Compound & Space group & System & experiment & Method & Remark & Result \\
\hline
SnGe$_6$C & R3m, rhombohedral & - & - & PET-OMAD-S (machine-learned potential) & - & atomic volume 20.9 A^3/atom \\
TiMo$_2$TaSi$_4$ & Pmm2, orthorhombic & uniaxial strain ε = +1.5% along [010] & - & hybrid DFT (HSE06) & - & calculated energy gap 0.00 eV \\
Co$_4$CuAgAl$_2$ & Cmmm, orthorhombic & (001) in-plane biaxial strain of +4.5% & - & HISS & - & calculated energy gap 0.00 eV \\
SrPdCuGe2 & I-4m2 & - & - & SG4 & - & density of states within about 0.2 eV of the Fermi energy 0.477 states/eV per atom \\
zinc telluride & P6$_3$mc, hexagonal & under 1 GPa pressure & ZnTe (F-43m) at ambient pressure: highest zone-centre phonon 176.8 cm⁻¹ (inelastic neutron scattering at room temperature) & hybrid DFT (HSE06) & without LO-TO splitting & highest-frequency Γ mode without LO–TO splitting 205 cm-1 \\
PtSnS & Pca2$_1$, orthorhombic & - & - & hybrid DFT (HSE06) & - & calculated energy gap 1.01 eV \\
Sr9Te2Se & C2/m & - & - & DFT-PBEsol & - & density of states within about 0.4 eV of the Fermi energy 0.962 states/eV per atom; polycrystalline shear modulus in the Voigt-Reuss-Hill approximation 8.03 GPa; Young's modulus (Voigt–Reuss–Hill average) 20.91 GPa; ν (Hill average) 0.302; isotropic aggregate V$_P$ 2.871 km s⁻¹; transverse wave speed c$_T$ in a polycrystalline solid 1.528 km s⁻¹ \\
Mg4AuAg2 & R-3m & - & - & HSEsol+SOC & - & calculated energy gap 0.00 eV \\
LaCo$_2$Si & R-3m, rhombohedral & - & - & DFT (r2SCAN) & - & atomic volume 17.2 A^3/atom \\
YZr$_2$Au & P4mm, tetragonal & - & - & DFT (LDA) & - & ΔE$_f$ -0.35 eV per atom \\
YAlN$_2$ & P3m1, trigonal & - & - & PET-OMAD-S (machine-learned potential) & - & ΔE$_f$ -1.32 eV per atom \\
NiPtBr$_6$ & R-3, rhombohedral & - & - & PET-OMat-S (machine-learned potential) & not the ground state & atomic volume 25.5 A^3/atom \\
CaLaAuZn & F-43m, cubic & - & - & vdW-DF-cx & - & elastic constant C$_{44}$ 28.95 GPa; ν (Hill average) 0.311; isotropic aggregate V$_P$ 3.506 km s⁻¹; transverse wave speed c$_T$ in a polycrystalline solid 1.834 km s⁻¹; Θ$_D$ (elastic) 210.6 K \\
Pt$_2$Fe$_5$Pd & I4/mmm, tetragonal & - & - & PET-OMat-S (machine-learned potential) & - & atomic volume 13.5 A^3/atom \\
LiZnNO$_4$ & I-4, tetragonal & - & - & AM05 & - & ΔE$_f$ -0.97 eV per atom \\
TaRuIrCu & Pmmm, orthorhombic & - & - & HISS+SOC & - & density of states within about 0.2 eV of the Fermi energy 0.702 states/eV per atom; mean carrier speed at the Fermi energy 3.296 10⁵ m/s \\
InGa$_2$SbAs$_2$ & Imm2, orthorhombic & - & - & r2SCAN+D3(BJ) & doubtful: the gap is so narrow that the bands may be crossed or inverted & calculated minimum direct band gap 0.033 eV \\
Sc$_4$AsP$_2$Te & Cmmm, orthorhombic & - & - & DFT (r2SCAN) & - & ΔE$_f$ -1.58 eV per atom \\
Ni3Zn3Ge & R-3m & - & - & DFT-PBEsol & - & polycrystalline shear modulus in the Voigt-Reuss-Hill approximation 46.73 GPa; Young's modulus (Voigt–Reuss–Hill average) 126.9 GPa; elastic constant C$_{11}$ 255.5 GPa; elastic constant C$_{12}$ 119.2 GPa; elastic constant C$_{13}$ 83.95 GPa; elastic constant C$_{33}$ 255.9 GPa \\
Ge$_4$SSe$_2$Te & P4/mmm, tetragonal & - & - & DFT (r2SCAN) & - & ΔE$_f$ -0.07 eV per atom \\
CaCrMnP2 & I-4m2 & +1.5% biaxial strain in the (100) plane & - & PET-OMat-S (machine-learned potential) & - & E$_{strain}$ 2.197 meV atom⁻¹; ⟨σ$_∥$⟩ (tension positive) 1.461 GPa \\
MgZr$_2$Al & P4/mmm, tetragonal & - & - & hybrid DFT (HSE06) & without LO-TO splitting & highest-frequency Γ mode without LO–TO splitting 295 cm-1 \\
BeCdSeTe & Pmm2, orthorhombic & uniaxial strain ε = +0.5% along [001] & - & PET-OMAD-S (machine-learned potential) & - & atomic volume 24.8 A^3/atom \\
Ti$_2$RhSi$_2$ & P4/mbm, tetragonal & - & - & DFT-PBEsol & - & min. optical phonon freq. at Γ (imag. as negative) 111.7 cm-1 \\
MnBeZn$_2$O$_4$ & I-42m, tetragonal & uniaxial strain ε = -2.4% along [110] & - & DFT-PBEsol & - & min. optical phonon freq. at Γ (imag. as negative) 129.2 cm-1 \\
orthorhombic perovskite lanthanum gallate & - & sheared by +3.6% between the [100] and [010] axes & - & DFT (r2SCAN) & doubtful & min. optical phonon freq. at Γ (imag. as negative) 47.92 cm-1; one-third of the trace of the high-frequency dielectric tensor 4.653; polarization-averaged long-wavelength refractive index 2.157 \\
Y$_3$SbTe$_2$ & Immm, orthorhombic & - & - & MACE-MPA-0 (machine-learned potential) & - & polycrystalline shear modulus in the Voigt-Reuss-Hill approximation 26.85 GPa; Young's modulus (Voigt–Reuss–Hill average) 69.63 GPa; ν (Hill average) 0.297; isotropic aggregate V$_P$ 3.934 km s⁻¹; transverse wave speed c$_T$ in a polycrystalline solid 2.115 km s⁻¹; Θ$_D$ (elastic) 227.1 K \\
In$_2$GaAlP$_4$ & Pmm2, orthorhombic & cell parameters taken from In$_2$GaAlAs$_4$ & unstrained Al0.25Ga0.25In0.5P (alloy, F-43m): band gap 2.25 eV (disordered alloy, at direct-indirect crossover composition) & hybrid DFT (HSE06) & - & calculated energy gap 1.43 eV \\
Sc$_8$In$_2$AlGa & Imm2, orthorhombic & - & - & DFT (LDA) & doubtful: it includes the strain energy of another functional's geometry & ΔE$_f$ -0.43 eV per atom \\
Mo$_2$AsP & Pmc2$_1$, orthorhombic & - & - & r2SCAN+SOC & - & atomic volume 15.4 A^3/atom \\
gamma-titanium aluminide & P4/mmm, tetragonal & - & - & optB88-vdW & - & bulk resistivity × MFP, basal plane 8.354 10⁻¹⁶ Ω m²; ρλ along the c-axis 10.90 10⁻¹⁶ Ω m² \\
Ac₂SeSTe & P3m1, no. 156 & - & - & LAK & doubtful: it includes the strain energy of another functional's geometry & mixing energy relative to Ac$_2$S$_2$Te and Ac$_2$Se$_2$Te in the P-3m1 structure 14.30 meV atom⁻¹ \\